DFT results

potassium platinum arsenide (K$_2$PtAs$_2$) (space group Cmcm) by r²SCAN => atomic volume 28 Å3/atom
rubidium fluoride (RbF$_2$) (space group I4/mmm) by r2SCAN+rVV10 => atomic volume 19 Å3/atom
Cu$_2$Hg$_2$AsI$_3$ (space group P$\bar{4}$m2) by HSE => atomic volume 32 Å3/atom
gold aluminum silicide (AuAlSi) (space group F$\bar{4}$3m) by r2SCAN+rVV10 => atomic volume 18 Å3/atom
Sb2O3 (space group Pnma) by r²SCAN => atomic volume 18 Å3/atom; vs lab value: Sb2O3 (Fd-3m): volume 17.34 Å³/atom (diffraction)
lithium tungsten oxide (Li$_4$WO$_5$) (space group I4/m) by HSE => atomic volume 9 Å3/atom
rubidium magnesium antimonide (RbMgSb) (space group P4/nmm) by r2SCAN+rVV10 => atomic volume 33 Å3/atom
indium sulfide (InS) (space group C2/m) by rev-vdW-DF2 => atomic volume 24 Å3/atom; vs lab value: InS (Pnnm): volume 23.29 Å³/atom (diffraction)
Zr2BeSi3 (space group P-6m2) by r²SCAN => atomic volume 16 Å3/atom
Co-Cu-Al compound CoCuAl$_2$ (space group Fm$\bar{3}$m) by r²SCAN => atomic volume 12 Å3/atom
Ba-Ag compound BaAg (space group Pm$\bar{3}$m) by r²SCAN => atomic volume 34 Å3/atom; vs lab value: BaAg (Pnma): volume 35.86 Å³/atom (diffraction)
mercury indium sulfide (HgIn$_2$S$_4$) (space group I$\bar{4}$) by HSE => atomic volume 27 Å3/atom; vs lab value: HgIn2S4 (Fd-3m): volume 22.57 Å³/atom (diffraction)
TiSF (space group Pmmn) by rev-vdW-DF2 => atomic volume 16 Å3/atom
lanthanum silver antimonide (LaAgSb$_2$) (space group I4/mmm) by r2SCAN+rVV10 => atomic volume 26 Å3/atom
CdCl2·H2O (space group Pnma) by r2SCAN+rVV10 => atomic volume 16 Å3/atom
RbReO4 (space group P21/c) by r²SCAN => atomic volume 20 Å3/atom
rubidium rhodium phosphide (RbRh$_2$P$_2$) (space group I4/mmm) by r²SCAN => atomic volume 21 Å3/atom
HfTiB4 (space group P6/mmm) by r²SCAN => atomic volume 9 Å3/atom
TmPtOS$_2$Cl (space group P$\bar{3}$m1) by vdW-DF-cx => atomic volume 18 Å3/atom
K$_2$Sn$_2$Ge$_2$O$_7$ (space group P$\bar{3}$m1) by r²SCAN => atomic volume 17 Å3/atom
L12 Cu$_3$Al by r²SCAN => atomic volume 12 Å3/atom
CsIClF (space group P2$_1$/m) by r²SCAN => atomic volume 38 Å3/atom
Sr2SF2 (space group P-3m1) by optB86b-vdW => atomic volume 21 Å3/atom
CsTaSe3 (space group Cmc21) by r²SCAN => atomic volume 32 Å3/atom
Ca2TlGa (space group Fm-3m) by GGA-PBE => atomic volume 27 Å3/atom
LiBS2 (space group I-42d) by r²SCAN => atomic volume 15 Å3/atom
InTeI (space group Pca2$_1$) by HSE06+D3 => atomic volume 38 Å3/atom; vs lab value: InTeI (P21/c): volume 38.96 Å³/atom (diffraction)
Li$_2$Ti(BO$_3$)$_2$ (space group R$\bar{3}$) by HSE => atomic volume 9 Å3/atom
nickel lead bismuth sulfide (Ni$_3$PbBiS$_2$) (space group R$\bar{3}$m) by r²SCAN => atomic volume 18 Å3/atom
NaY(CN$_2$)$_2$ (space group R$\bar{3}$m) by GGA-PBEsol => atomic volume 14 Å3/atom
sodium lithium arsenide (Na$_2$Li$_7$As$_3$) (space group I4/mmm) by r²SCAN => atomic volume 16 Å3/atom
ScOI (space group Pmmn) by r2SCAN+D4 => atomic volume 23 Å3/atom